Calculated properties

PBEsol run on hexagonal CeSF (cerium fluorosulfide) [P63/mmc] finished: unit cell dimension a = 4.051 angstrom, cell length c = 7.553 angstrom, calculated density = 5.915 g/cm³, mean nearest-neighbour (NN) spacing = 2.561 angstrom [observed: CeSF (tetragonal PbFCl type, P4/nmm): density 5.67 g/cm³ (X-ray density)]
MS1 run on triclinic Ni2BrCl3 [P-1], P-1 atomic arrangement with 50% mixed pairs (remark: doubtful: it includes the strain energy of another functional's geometry) finished: ΔH_f = -0.49 eV atom⁻¹
rev-vdW-DF2 run on tetragonal SeO3 (selenium trioxide) [P-421c], pressure: 2 GPa finished: volume = 13.8 Å^3/atom [observed: SeO3 (P-421c) at ambient pressure: volume 15.32 Å³/atom (diffraction)]
r2SCAN run on monoclinic Pb2GeO4 (lead orthogermanate) [P21/c] finished: effective mass of electrons = 0.82 m₀